{"formula": "BaSrCuO3", "sg": "Pmmn", "case": "(100) slab, film thickness 3.7 Å", "xc": "SevenNet-l3i5 (machine-learned potential)", "surface energy [J/m²]": 0.62}
{"formula": "TaWTe4", "sg": "P-6m2", "case": "As_Te center (next to 3 W), on 1 of 16 sublattice sites", "xc": "rev-vdW-DF2", "remark": "doubtful: the average over energy may be far from the value at the Fermi level itself, and can even change the other way", "density of states within about 0.4 eV of the Fermi level [states/eV per atom]": 0.520}
{"formula": "hcp Ag", "sg": "P63/mmc", "case": "neutral Ag interstitial, 36-atom cell, from the pure elements", "xc": "GFN1-xTB (tight binding)", "remark": "doubtful", "formation energy [eV]": 3.29}
{"formula": "WMoS2Se2", "sg": "Cm", "case": "sheet, 2 layers", "xc": "PBE+D3(BJ)", "remark": "doubtful", "mean electron effective mass [electron masses]": 0.60}
{"formula": "hcp Au", "sg": "P63/mmc", "case": "(10-10) surface, 10.1 Å film", "xc": "PBE", "density of states within about 0.4 eV of the Fermi level [states/eV per atom]": 0.345}
{"formula": "Hg3Sb2S2Cl8", "sg": "C2/m", "xc": "rVV10", "shear modulus (Hill average) [GPa]": 10.12, "Young's modulus (Hill average) [GPa]": 27.05, "highest zone-centre vibration of the computed cell [cm⁻¹]": 318.7, "Poisson's ratio (Hill average)": 0.337, "longitudinal speed of sound in a polycrystal [km/s]": 2.905, "transverse speed of sound in a polycrystal [km/s]": 1.440}
{"formula": "Sc4Sb4Se8TeS3", "case": "sheet", "xc": "LDA", "remark": "doubtful", "electron affinity [eV]": 3.90}
{"formula": "CuSbPCl", "sg": "P3m1", "case": "sheet, 1-layer", "xc": "SevenNet-0+D3(BJ) (machine-learned potential)", "formation energy [eV per atom]": -0.13}
{"formula": "FeCo2Pt", "sg": "Pmmm", "xc": "MACE-MPA-0 (machine-learned potential)", "bulk modulus [GPa]": 189}
{"formula": "Y3ScCu4", "sg": "Im-3m", "xc": "r2SCAN", "remark": "doubtful: the cell and its end members may not have kept one structure", "energy of mixing from YCu and ScCu in the Pm-3m structure [meV/atom]": 22.71}
{"formula": "α′-Ag3In", "sg": "Pm-3m", "case": "(111) surface, 9.8 Å film", "xc": "PBE", "density of states within about 0.2 eV of the Fermi level [states/eV per atom]": 0.419}
{"formula": "SnO2", "sg": "P3121", "case": "(0001) slab, film thickness 12.8 Å", "xc": "r2SCAN", "calculated band gap [eV]": 2.11, "experimental value": "bulk SnO2 (P42/mnm): band gap 3.6 eV (bulk)"}
{"formula": "AgNO2", "sg": "Imm2", "xc": "rev-vdW-DF2", "calculated band gap [eV]": 1.16}
{"formula": "YSc4N5", "sg": "R-3m", "case": "Si_N center (site 1 of 3), on 1 of 15 sublattice sites", "xc": "PBE", "remark": "doubtful: the moment doesn't fit the electron count, so bands are partly filled on this k-mesh", "net spin moment of the cell [μB]": 0.856, "largest spin moment on one atom [μB]": 0.197}
{"formula": "RhCo", "sg": "P-6m2", "xc": "r2SCAN", "calculated band gap [eV]": 0.00}
{"formula": "Zn3Si2GeN6", "sg": "P31m", "case": "(10-10) surface, 9.4 Å film", "xc": "r²SCAN+D3(BJ)", "ionization potential [eV]": 5.30}
{"formula": "MoFe2B4", "sg": "Immm", "case": "(001) slab, film thickness 18.8 Å", "xc": "r2SCAN", "remark": "doubtful: it includes the strain energy of another functional's geometry", "surface energy [J/m²]": 2.06}
{"formula": "Fe3Ni2", "sg": "C2/m", "case": "(110) surface, 11.3 Å film", "xc": "PBEsol", "work function [eV]": 4.78}
{"formula": "TiHfCN", "sg": "P4mm", "case": "B_N center (next to 1 Hf and 5 Ti), on 1 of 8 sublattice sites", "xc": "r2SCAN", "density of states within about 0.4 eV of the Fermi level [states/eV per atom]": 0.222}
{"formula": "Pt3PdSi2", "sg": "Amm2", "xc": "r2SCAN", "density of states within about 0.4 eV of the Fermi level [states/eV per atom]": 0.176}
{"formula": "AuLiGa", "sg": "F-43m", "case": "(110) surface, 10.6 Å film", "xc": "PET-MAD-S 1.6 (machine-learned potential)", "surface energy [J/m²]": 0.63}
{"formula": "MgSiO3", "sg": "C2/m", "xc": "SevenNet-l3i5 (machine-learned potential)", "volume [Å³ per atom]": 10.3, "experimental value": "MgSiO3 (Pbca): volume 10.41 Å³/atom (diffraction)"}
{"formula": "Na3SbS4", "sg": "I-43m", "case": "(001) slab, film thickness 17.8 Å", "xc": "HSE06@PBE", "ionization potential [eV]": 6.89}
{"formula": "Cd2SSe", "sg": "P3m1", "case": "Sb substituting for Se (site 1 of 3), 1 in 9", "xc": "PBEsol", "remark": "doubtful: the moment doesn't fit the electron count, so bands are partly filled on this k-mesh", "net spin moment of the cell [μB]": 0.556, "largest spin moment on one atom [μB]": 0.110}